crystal	space group	case	theory	remark	highest optical phonon frequency at Γ [1/cm]	expt.
tetragonal TaCu2Zn3	P4/mmm, #123	-	PET-OMat-S (machine-learned potential)	without LO-TO splitting	210	-
cubic CdNbCu4	F-43m, #216	-	DFT-r2SCAN	without LO-TO splitting	334	-
LaCoP	I41md	-1.6% biaxial strain in the (001) plane	PET-OMat-S (machine-learned potential)	without LO-TO splitting	310	-
monoclinic calcium pyroniobate	C2/m, #12	-	DFT-r2SCAN	without LO-TO splitting	879	-
triclinic gallium trichloride	P-1, #2	-	HSE06+D3	without LO-TO splitting	451	-
monoclinic Ag3TiF7	Cm, #8	-	DFT-r2SCAN	without LO-TO splitting	554	-
trigonal Sb3GaP4	P3m1, #156	-	DFT-PBEsol	without LO-TO splitting	401	-
rhombohedral thorium(IV) phosphide	R-3m, #166	-	DFT-PBEsol	without LO-TO splitting	297	-
M'-type gadolinium tantalate	-	(001) biaxial strain, ε = +2%	DFT-r2SCAN	without LO-TO splitting	791	-
Tl2Ga2S3Te	P3m1	-	r²SCAN+D3(BJ)	without LO-TO splitting	278	-
rhombohedral Ag2Pd3Sn2	R3m, #160	-	DFT-PBEsol	without LO-TO splitting	197	-
InGa2Al2N5	I-4m2	-	DFT-PBEsol	without LO-TO splitting	744	-
tetragonal AgCu8	I4/mmm, #139	(001) biaxial strain, ε = +2.4%	DFT-PBEsol	without LO-TO splitting	254	-
trigonal Pd2In3	P-3m1, #164	(0001) biaxial strain, ε = -2.4%	HSE03	doubtful: the k-mesh, or the interpolation on it, may be too coarse; without LO-TO splitting	181	-
alpha-nitrogen	Pa-3, #205	-	PBEsol+D3(BJ)	without LO-TO splitting	2356	highest zone-centre phonon 2328 cm⁻¹ (Raman)
rhombohedral molybdenum disulfide	R-3m, #166	in the unit cell of HfS2	r²SCAN+rVV10	without LO-TO splitting	301	unstrained MoS2 (P63/mmc): highest zone-centre phonon 470 cm⁻¹ (300 K, infrared reflectivity)
orthorhombic iron diboride	Pnma, #62	-	DFT-r2SCAN	without LO-TO splitting	948	-
hexagonal delafossite YCuO2	-	-	DFT-r2SCAN	without LO-TO splitting	737	-
trigonal Na2ThAs2	P-3m1, #164	(11-20) plane strained biaxially by +2.4%, remaining dimensions unchanged	LC-ωPBE	without LO-TO splitting	194	-
quaternary Heusler MnCoNiSn	F-43m	-	DFT-HSE06	without LO-TO splitting	231	-
tetragonal RuLiZn2	P4/mmm, #123	-	DFT-r2SCAN	without LO-TO splitting	400	-
NaAlI4	I-4	-	DFT-PBEsol	without LO-TO splitting	334	-
hexagonal W3N	P6322, #182	-	DFT-r2SCAN	without LO-TO splitting	622	-
rhombohedral Pb3Sn2S2Se3	R3m, #160	(11-20) biaxial strain, ε = -0.5%	DFT-PBEsol	without LO-TO splitting	221	-